Computed values

## RbMnGaF6 in Pnma
r²SCAN results
modulus of rigidity: 26 GPa
Young's modulus of elasticity: 65 GPa

## CeSmSi in I4/mmm
r2SCAN+rVV10 results
modulus of rigidity: 49 GPa
Young's modulus of elasticity: 118 GPa

## Ba3Ir2O7 in I4/mmm
r²SCAN results
modulus of rigidity: 63 GPa
Young's modulus of elasticity: 164 GPa

## Mg2ZnSe2S in P21
r2SCAN+rVV10 results
modulus of rigidity: 21 GPa
Young's modulus of elasticity: 56 GPa

## KLaTe2 in R-3m
r2SCAN+rVV10 results
modulus of rigidity: 17 GPa
Young's modulus of elasticity: 43 GPa

## Sc3Ir2Cu in P-3m1
r²SCAN results
modulus of rigidity: 56 GPa
Young's modulus of elasticity: 149 GPa

## gallium tantalate in C2/m
r²SCAN results
modulus of rigidity: 71 GPa
Young's modulus of elasticity: 191 GPa

## EuCu2Al3 in P6/mmm
r²SCAN results
modulus of rigidity: 67 GPa
Young's modulus of elasticity: 161 GPa

## Zr5Al3C in P6_3/mcm
r²SCAN results
modulus of rigidity: 68 GPa
Young's modulus of elasticity: 168 GPa

## BaPt2Al in P63/mmc
r²SCAN results
modulus of rigidity: 27 GPa
Young's modulus of elasticity: 72 GPa

## Hf3InN in Cmcm
r²SCAN results
modulus of rigidity: 85 GPa
Young's modulus of elasticity: 213 GPa

## W2Al3Ge in C2
r²SCAN results
modulus of rigidity: 76 GPa
Young's modulus of elasticity: 200 GPa

## Ag2GeTe3 in Cc, no spin
r²SCAN results
modulus of rigidity: 13.5 GPa
Young's modulus of elasticity: 36.5 GPa

## Sr3PtP4 in Immm
GGA-PBEsol results
modulus of rigidity: 29 GPa
Young's modulus of elasticity: 76 GPa

## Mg3Sb2 in Ia-3
r2SCAN+rVV10 results
modulus of rigidity: 21 GPa
Young's modulus of elasticity: 55 GPa
experimental value: Mg3Sb2 (P-3m1): shear modulus 15.7 GPa (resonant ultrasound spectroscopy), Young's modulus 41 GPa (approximate value)

## Li4Mo3O8 in C2
r2SCAN+U results
modulus of rigidity: 29 GPa
Young's modulus of elasticity: 78 GPa